Calculated properties

HSE run on orthorhombic Sr3Al2N4 (Pnna) finished: calculated direct band gap = 3.08 eV
HSEsol run on monoclinic ordered AgGaTe1.5S0.5 (C2) finished: atomic volume = 27.2 Å^3/atom
r²SCAN run on monoclinic BiP5 (P2_1) finished: formation energy per atom = 0.04 eV per atom
r²SCAN run on monoclinic Cu(BF4)F (C2/c), (130) facet finished: E_surf = 0.24 J m⁻²
r²SCAN run on orthorhombic MnRhGe (Ima2) finished: atomic volume = 14.7 Å^3/atom; vs experiment: volume = 14.71 Å³/atom (diffraction)
r2SCAN+rVV10 run on tetragonal AuSn5As4 (I4/mmm) finished: net magnetization = 0.00 Bohr magnetons per atom
r²SCAN run on TiNb3N4 (Pm-3m) finished: E_p,mid/E_p,max of the three principal plasma energies = 1, solar absorptance of a flat surface = 11 %, visible light transmittance of a film 10 nm thick = 42 %, localized surface plasmon resonance quality factor −ε_1/ε_2 at 633 nm = 3.90, reflectance at 633 nm = 90 %, reflectance difference between polarizations at 633 nm = 0 points
r²SCAN run on orthorhombic SrBi3O7 (Pnma) finished: √⟨v_F²⟩ = 2.19 10⁵ m/s, plasma frequency along the a axis = 0.28 eV, b-axis plasma energy ħω_p = 1.91 eV, plasma frequency ω_p along c = 1.49 eV
r2SCANh run on monoclinic AgTeO3 (P2_1/m) (remark: without LO-TO splitting) finished: maximum zone-center phonon frequency (no LO-TO splitting) = 794 cm^-1
Boltzmann equation in r2SCAN run on MgCdSn2As4 (I-4) finished: lattice thermal conductivity anisotropy ratio κ_max/κ_min at room temperature (BTE, r2SCAN) = 1.03, minimum over directions of the lattice thermal conductivity κ_l at room temperature from r2SCAN Boltzmann transport = 8.23 W/m·K, mean relative phonon linewidth at room temperature (r2SCAN) = 0.9 %, κ_l,avg (300 K, phonon BTE, r2SCAN) = 8.40 W/m·K
r2SCAN with spin-orbit coupling run on normal spinel magnesium thioindate, temperature: 600, doping: 19 finished: m*_cond (10¹⁹ electrons/cm³, 600 K) = 0.41 mₑ, peak thermoelectric power factor (PF) for electrons at 600 K with a constant relaxation time of 10 fs = 22.3 μW/(cm K²), maximum n-type power factor along the best axis at 600 K (τ = 10 fs) = 22.3 μW/(cm K²), hole conductivity effective mass at 600 K and a carrier concentration of 10¹⁹ cm⁻³ = 2.61 mₑ, (S²σ)_max for hole doping (CRTA, τ = 10 fs, T = 600 K) = 59.6 μW/(cm K²), p-type PF_max (best axis, 600 K, τ = 10 fs) = 59.6 μW/(cm K²)
PBE0, of the electrons alone, at long wavelengths run on tetragonal S12A7 (Sr12Al14O33) (I-4) finished: double refraction = 0.010, refractive index = 1.610
r2SCAN+rVV10 run on rhombohedral CaSb2Te4 (R-3m) finished: r2SCAN-BTE κ_l ∥ a at room temperature = 2.69 W/m·K, lattice thermal conductivity along the b axis at room temperature (BTE, r2SCAN) = 2.69 W/m·K, κ_ph ∥ c (300 K, BTE, r2SCAN) = 0.90 W/m·K, mean free path above which phonons carry half of the heat at room temperature (Boltzmann transport, r²SCAN) = 19.5 nm, direction-averaged phonon thermal conductivity of the isotopically pure crystal at room temperature from the Boltzmann transport equation with r2SCAN = 2.11 W/m·K, four-phonon contribution to the total scattering rate of heat-carrying phonons at room temperature (BTE, r2SCAN) = 10.0 %
r2SCAN, with PBEsol+U's ε∞ run on FeAs2S4 (Pnma) finished: highest zone-centre vibrational frequency including the LO shift = 395 cm^-1, birefringence in the static limit = 1.98
derived from AMSET without the carriers' screening of phonons (r2SCAN's bands fitted to HSE06's, with spin-orbit coupling), and from the phonons' Boltzmann equation (r2SCAN) run on tetragonal HgBeS2 (I-42d) finished: peak n-type ZT at 600 K with the lattice thermal conductivity scaled from 300 K = 0.144
r2SCAN+U run on orthorhombic UMoO5 (Pcca) finished: elastic shear modulus = 69 GPa, Young's modulus = 181 GPa
r2SCAN+U run on orthorhombic copper(II) niobate finished: D_calc = 5.63 g/cm³, formation energy with respect to competing phases = -3 meV per atom; vs experiment: CuNb2O6 (phase not stated): density = 5.6 g/cm³
Boltzmann equation in the hybrid HSE06 run on orthorhombic Ca2ZnTe2S (Cmc2_1), temperature: 300 finished: average lattice thermal conductivity at room temperature from the Boltzmann transport equation (HSE06) = 2.62 W/m·K, lattice thermal conductivity along the least conductive direction at room temperature (BTE, HSE06) = 2.00 W/m·K, κ_ph anisotropy ratio (max/min, 300 K, HSE06-BTE) = 1.69, average phonon linewidth-to-frequency ratio at room temperature from the Boltzmann transport equation with HSE06 = 2.61 %, ratio of coherences' conductivity κ_C to total lattice thermal conductivity at room temperature (Boltzmann equation, HSE06) = 5.04 %
r²SCAN run on orthorhombic Y2GaAs (Cmcm) finished: D_calc = 5.46 g/cm³, formation energy with respect to competing phases = 15 meV per atom, cohesive energy = 4.77 eV per atom, total DOS at the Fermi energy = 0.39 per eV per atom
r2SCANh, of the electrons alone, at long wavelengths run on Ba3MgNb2O9 (P-3m1) finished: double refraction = 0.030, refractive index = 2.072
Ziman's formula (on r2SCAN's electron-phonon coupling, with PBEsol's spin-orbit correction) run on ZrPdSb (Pnma) finished: d ln ρ_e-ph/dT at room temperature (r2SCAN, SOC-corrected where applicable) = 0.347 % per K
r²SCAN run on orthorhombic zirconium digermanide (ZrGe2) (Cmcm), (001) facet finished: electron work function = 4.24 eV
r2SCAN with the gap of HSE06, with independent particles run on inverse trirutile Mn2TeO6 (P4_2/mnm) finished: film RI at 365 nm = 1.86
r2SCAN+D4 run on rhombohedral Zr5As2Te4 (R-3m), (0001) facet finished: electron work function = 5.16 eV